Calculated properties

With r²SCAN+rVV10, we obtain for ordered Mo2Se0.5S0.5 (P3m1, no. 156) (remark: doubtful: it includes the strain energy of another functional's geometry) an E_f of 0.1 eV/atom.
Calculations on IrRu2HfO8 (C2/m, no. 12) (+2.4% strain applied along the [100] axis) with MACE-MPA-0 (machine-learned potential) yield a V/N of 11 A^3/atom.
With GW (G0W0@PBEsol), we obtain for AlB3As4 (P-43m, no. 215) a calculated band gap of 1.3 eV.
With HSE06@PBE, we obtain for ordered Sn0.0625Ge0.0625Si0.875 (P-42m, no. 111) (+3% strain applied along the [001] axis) a calculated smallest direct gap of 0.765 eV.
With DFT (PBE), we obtain for cubic HgCsCl3 (Pm-3m, no. 221) (-1.5% strain applied along the [110] axis) a ρ of 4.654 g cm⁻³, an average nearest-neighbor distance of 2.908 Å, a shortest Hg–neighbor distance in the first coordination shell of 2.689 Å, a first-shell Hg bond distance (max.) of 2.714 Å and an avg. transverse strain ε_T of 0.564 %.
With SevenNet-l3i5 (machine-learned potential), we obtain for Al2GaB2N5 (R3m, no. 160) an E_f of -0.8 eV/atom.
Calculations on SiGeN2O (P21, no. 4) with GW (G0W0@PBE) yield a calculated band gap of 5.9 eV.
Calculations on In2NSb (P3m1, no. 156) (constrained to the In2NAs lattice) with DFT (PBE) yield a density of states N(E) averaged over approximately E_F ± 0.2 eV of 0.299 states/eV per atom.
With PET-MAD-S 1.6 (machine-learned potential), we obtain for ordered Ge0.25Si0.75O2 (C2/m, no. 12) (under biaxial strain of +1% in the (100) plane) an elastic strain energy of 2.936 meV atom⁻¹ and a mean in-plane stress σ_∥ (positive = tensile) of 5.635 GPa.
With DFT (PBEsol), we obtain for SRO (Pm-3m, no. 221) (constrained to the SrHfO3 lattice) a total magnetic moment per atom of 0.5 μ_B/atom. In the lab, unstrained SrRuO3 (orthorhombic) shows a saturation moment per atom of 0.28 μB (low temperature).
Calculations on CuPdCoFe (Pmmm, no. 47) (+3% biaxial (001) strain at constant perpendicular cell length) with DFT (PBEsol) yield an average nearest-neighbor distance of 2.594 Å, a shortest Pd–neighbor distance in the first coordination shell of 2.594 Å and a first-shell Pd bond distance (max.) of 2.673 Å.
With DFT (PBEsol), we obtain for monoclinic double perovskite NiSr2TeO6 (constrained to the Sr2ZnTeO6 lattice) a total magnetic moment per atom of 0.2 μ_B/atom.
Calculations on NiAs-type BiRh with DFT (PBEsol) (remark: without LO-TO splitting) yield a maximum zone-center phonon frequency (no LO-TO splitting) of 186 cm-1.
Calculations on ordered PtGe0.5Si0.5 (Pmma, no. 51) (under biaxial strain of +1% in the (001) plane) with PET-OMAD-S (machine-learned potential) yield an elastic strain energy of 2.490 meV atom⁻¹ and a mean in-plane stress σ_∥ (positive = tensile) of 2.608 GPa.
With DFT (PBE), we obtain for In2GaAlS6 (Cm) an average distance from the S site to its first coordination shell of 2.525 Å.
Calculations on Pt2Co3Fe3 (Pmmm, no. 47) (+2.25% strain applied along the [100] axis) with DFT (PBEsol) (remark: doubtful) yield a uniaxial stress σ (positive in tension) of 3.652 GPa.
Calculations on Ru2PtNiSi4 (Pm) with DFT (PBEsol) yield a calculated band gap of 0.0 eV.
Calculations on NiPtGeSi (P21/m, no. 11) with DFT (r2SCAN) yield a shortest Pt–neighbor distance in the first coordination shell of 2.415 Å and a first-shell Pt bond distance (max.) of 2.911 Å.
Calculations on Nb2HfN3 (C2/m, no. 12) (constrained to the TaNb2N3 lattice) with DFT (PBEsol) yield a density of states N(E) averaged over approximately E_F ± 0.4 eV of 0.377 states/eV per atom.
Calculations on ordered Sn0.125Ge0.125Si0.75 (R3m, no. 160) (P = 1 GPa) with DFT (PBE) (remark: without LO-TO splitting) yield a maximum zone-center phonon frequency (no LO-TO splitting) of 470 cm-1.
With DFT (PBE), we obtain for MoTiN2 (P-6m2, no. 187) (+2.4% strain applied along the [1-100] axis) a V/N of 10 A^3/atom.
Calculations on CdGaInO4 (R3m, no. 160) with DFT (PBE) (remark: doubtful) yield an average high-frequency dielectric constant of 5.532 and a direction-averaged n(0) of 2.352.
With DFT (PBE), we obtain for HfMo2N3 (Immm) an E_f of -0.7 eV/atom.
With DFT (PBE), we obtain for C54-titanium disilicide (under biaxial strain of +2.25% in the (001) plane) a length of lattice vector a of 4.910 Å, a unit-cell parameter b of 8.448 Å, a c lattice constant of 8.507 Å, a ρ of 3.917 g cm⁻³, an average nearest-neighbor distance of 2.549 Å and a shortest Ti–neighbor distance in the first coordination shell of 2.561 Å. Experiment gives TiSi2 (Fddd) a = 4.8, b = 8.27, c = 8.55 Å (quoted from Rosenkranz and Frommeyer, on the paper's own axes). Experiment gives unstrained TiSi2 (Fddd) a density of 4.043 g/cm³.